AsNb3Si5 in C2, in the Nb3Ge5As lattice
functional: r2SCAN
density of states within about 0.2 eV of the Fermi level: 0.296 states/eV per atom

ScHgZnAl in F-43m, on the lattice of ScAgZnAl
functional: PBEsol
density of states within about 0.2 eV of the Fermi level: 0.274 states/eV per atom
mean Fermi velocity: 4.724 10⁵ m/s

InAuNiSn in P3m1, +0.75% biaxial strain in the (11-20) plane
functional: optB88-vdW
density of states within about 0.2 eV of the Fermi level: 0.565 states/eV per atom
mean Fermi velocity: 6.979 10⁵ m/s
mean in-plane stress, positive in tension: 0.775 GPa

L10 FePt in P4/mmm
functional: r2SCAN-L
density of states within about 0.2 eV of the Fermi level: 0.649 states/eV per atom
mean Fermi velocity: 5.019 10⁵ m/s
spin polarisation near the Fermi level: -46.34 %
largest spin moment on one atom: 3.044 μB
measured: ordered moment 2.8 μB (for Fe, by neutron diffraction, on a bulk sample)